First-principles data

Br2H2Hf [P-4m2] by optB86b-vdW -> average volume per atom 18.2 A^3/atom
Al2S4Zn [R-3m] by r2SCAN meta-GGA -> magnetization M 0.00 μ_B/atom
AgBiK2 [Cmcm] by r²SCAN+rVV10 -> DOS effective mass of electrons mde 0.24 m_0, lightest principal electron mass 0.21 m_0, maximum directional electron effective mass 0.36 m_0, interband spacing to the next-higher band at the electron band edge 0.18 eV, density of states effective mass of holes mdh 1.97 m_0, hole effective mass in the lightest direction 1.68 m_0
F4LiLu [I41/a] by HSE06 hybrid DFT -> calculated min. direct gap 10.12 eV; vs expt.: band gap = 10.4 eV (scheelite, single crystal)
CsSbF6 [R-3] by r2SCAN meta-GGA -> ρ 4.24 g/cm³
Ge3Rh2Y3 [Cmcm] by GGA-PBEsol -> calculated band gap 0.00 eV
CsRb(N3)2 [P4/mbm] by r2SCAN meta-GGA -> heat of formation -0.18 eV per atom
BInO3 [R32] by optB86b-vdW -> average volume per atom 10.9 A^3/atom; vs expt.: BInO3 (R-3c): volume = 10.36 Å³/atom (296 K, diffraction)
PbPtI6 [R-3] by optB86b-vdW -> heat of formation -0.24 eV per atom
ClF2K [R-3m] by HSE06 hybrid DFT -> average volume per atom 23.6 A^3/atom
GaPtScZn [F-43m] by r2SCAN meta-GGA -> heat of formation -0.74 eV per atom
Ba2KOSb [P4/mmm] by r²SCAN+rVV10 -> average volume per atom 30.2 A^3/atom
AgAu [P4/nmm] by r2SCAN meta-GGA -> heat of formation -0.04 eV per atom; vs expt.: Ag0.5Au0.5 (alloy, Fm-3m): formation enthalpy = -0.95 kcal/mol (solid solution)
CuK3Mo2O8 [C2] by r2SCAN meta-GGA -> ρ 3.50 g/cm³, energy relative to competing phases 49 meV atom⁻¹, cohesive energy Ec 4.91 eV per atom
I2NO2Rb3 [C2] by r²SCAN+rVV10 -> calculated band gap 3.20 eV
Ba3Al2Sn2 [Immm] by phonons alone in r²SCAN, at 300 K -> electron mean free path λ at 300 K (r2SCAN) 5.8 nm